Computed values

crystal	symmetry	system	functional	remark	electron effective mass [mₑ]	experimental value
cubic boron arsenide	No. 216	-	r2SCAN	doubtful	0.29	-
CuAu-type InGaP2	-	-2% biaxial strain in the (001) plane	AM05	-	0.09	InGaP2 (alloy, F-43m): electron mass 0.092 m_e (film, optically detected cyclotron resonance)
ZnO (zinc(II) oxide)	-	+1.6% biaxial strain in the (0001) plane	WC	-	0.15	unstrained ZnO (wurtzite, P63mc): electron mass 0.275 m_e (6 K, cyclotron resonance)
cubic Ca1 Pb3 Se4	No. 221	-	PBEsol	doubtful: the gap is so narrow that the bands may be inverted	0.09	-